Simulation summary

PET-OMat-S (machine-learned potential) predicts that SrLiAs (space group P63/mmc) has a V/N of 24.0 Å3/atom. Experimentally, SrLiAs (Pnma) has a volume of 23.13 Å³/atom (295 K, diffraction).
r²SCAN predicts that Cs₃PS₃ (space group R3m) has a V/N of 34.4 Å3/atom.
PET-MAD-S 1.6 (machine-learned potential) predicts that ordered Mg₀.₈Zn₀.₂S₀.₄Se₀.₆ (space group Imm2) (biaxial ε_∥ = -0.75%, (001) plane) has a V/N of 24.0 Å3/atom.
OFR2 gives AgPdSrK (space group Amm2) a V/N of 29.4 Å3/atom.
BLYP predicts that RuTiTe (space group F4̄3m) has a V/N of 20.3 Å3/atom.
SevenNet-l3i5 (machine-learned potential) gives BiInS₂ (space group C2/m) (at a pressure of 2 GPa) a V/N of 25.6 Å3/atom.
r2SCAN+D3(BJ) predicts that Ti₃Se₂S₄ (space group C2/m) (at a pressure of 4 GPa) has a V/N of 18.4 Å3/atom.
PBEsol gives Ta₂O₅ (space group Pmmn) (uniaxially strained by +3% along [010]) a V/N of 13.9 Å3/atom. When unstrained Ta2O5 (Pmmm) is measured, the volume is 12.73 Å³/atom (diffraction).
PET-OMAD-S (machine-learned potential) gives Be₄Si₃CN₈ (space group C2) (uniaxially strained by -2.4% along [001]) a V/N of 8.0 Å3/atom.
r2SCAN-L gives MoRbSeO₆ (space group P312) a V/N of 15.9 Å3/atom.
BEEF-vdW predicts that BaPdZn2In (space group Imm2) (at 2 GPa) has a V/N of 23.9 Å3/atom.
r²SCAN gives BaS2 (space group Immm) a V/N of 30.6 Å3/atom. In experiments on BaS2 (C2/c), the volume is 29.04 Å³/atom (diffraction).